Computed values

1. Mn₂Al₄Si₅O₁₈ [Cccm]: r2SCAN+U spin polarisation of a current along its best direction 0.00 %, largest altermagnetic splitting 0.00 eV, mean altermagnetic splitting 0.000 eV, lead of the best altermagnetic order over the best other -0.1 meV per magnetic atom
2. Fe2GeO5 [Pmc21]: HSE06 formation energy -1.7 eV per atom
3. Fe₉Co₄(310) slab [I4/m]: r²SCAN work function 4.6 eV
4. P₄S₁₀ [R3c]: r2SCAN+rVV10 magnetic moment 0.0 μB per atom
5. Cs₂NaOsO₆ [P1]: r²SCAN (remark: the magnetic order is undecided) magnetic moment 0.1 μB per atom
6. MnCoGa₄ [P4/mmm]: r²SCAN volume 15 Å³ per atom
7. Cu₃MnScHfO₆ [P6₃22]: r2SCAN+U bulk modulus 139 GPa
8. NiCoMnO₅(OH) [Pmn2₁]: r²SCAN density 5.57 g/cm³, energy above competing phases 44 meV/atom, cohesive energy 4.53 eV/atom
9. Fe4Sc2O9 [R-3c]: r2SCAN+U shear modulus 77 GPa, Young's modulus 204 GPa
10. MoNi₂Cu [Fm-3m]: r²SCAN magnetic moment 0.0 μB per atom
11. CaAl2TaS6 [P21]: r²SCAN magnetic moment 0.0 μB per atom
12. Ca4Ga5As [P21/m]: r²SCAN density 4.27 g/cm³, energy above competing phases 37 meV/atom, cohesive energy 3.30 eV/atom, states at Fermi level 0.08 per eV per atom
13. Ca₂Fe₆O₁₁(11-23) slab [R-3m]: r²SCAN (remark: may be polar) surface energy 1.0 J/m²
14. BiAuO(SO4) [P21/c]: r2SCAN+rVV10 formation energy -1.2 eV per atom
15. CoNi7 [Fm-3m]: r²SCAN gain of a spin spiral over the lowest collinear order 0.0 meV per magnetic atom, share of a twist's cost that competing couplings take away 5 %, angle from collinear of the spiral's nearest spins that turn 0.00 °, twist of the spin spiral 0 ° per nm
16. K₃OsNb₂O₉ [P6₃/mmc]: r²SCAN formation energy -2.3 eV per atom
17. ZnAl₂Se₄ [C2/m]: DD-RSH-CAM with spin-orbit coupling calculated excess of the least direct gap over the band gap by DD-RSH-CAM 0.42 eV
18. In₂GeTe₄ [P2₁/m]: r2SCAN+rVV10 magnetic moment 0.0 μB per atom
19. FeCoNi2B2 [Fmm2], double counting: fixed, bands: r2scan, kelvin: 600: r2SCAN+DMFT at 600 K with a fixed double counting, paramagnetic paramagnet's gap by DMFT 0.0 eV, paramagnet's largest lasting local moment along one axis by DMFT 1.05 μB, largest instantaneous local moment along one axis by DMFT 2.00 μB
20. CuIn₂Si₂N₅ [Cmc2₁]: r²SCAN volume 12 Å³ per atom
21. Fe₁₃Si₂(1-21) slab [P-1]: r²SCAN work function 4.8 eV
22. CsMn₂SbBr₂ [P6₃/mmc]: r²SCAN largest atomic moment 4.21 μB, magnetisation 0.00 T, lead of parallel spins over the best other order -174 meV per magnetic atom
23. LaMg₂GaO₅ [P-1]: r²SCAN calculated band gap 3.8 eV
24. Rb₃Cu₄F₁₂ [Im-3m]: PBEsol density 4.84 g/cm³, states at Fermi level 0.31 per eV per atom
25. ScMgPS(101) slab [Pnma]: r2SCAN+rVV10 ionization energy 4.0 eV
26. IrMoO₆(101) slab [P2₁/c]: r²SCAN work function 7.0 eV
27. Nb4Si [R-3]: r²SCAN volume 17 Å³ per atom
28. YNi₂Au₃ [Cm]: r²SCAN volume 16 Å³ per atom
29. In [R-3m], without spin polarization: r²SCAN volume 27 Å³ per atom; vs experimental value: In (I4/mmm): volume 25.49 Å³/atom (diffraction)
30. AgRuTaO₅ [P2₁/c]: r²SCAN largest atomic moment 0.94 μB, magnetisation 0.00 T, size of the spin polarisation at Fermi level 0.00 %, lead of parallel spins over the best other order -76 meV per magnetic atom
31. TiTa₂O₇ [P2₁/c]: r2SCAN+rVV10 density 7.64 g/cm³, cohesive energy 7.35 eV/atom
32. CaAg₄O₃ [P-1]: r²SCAN volume 16 Å³ per atom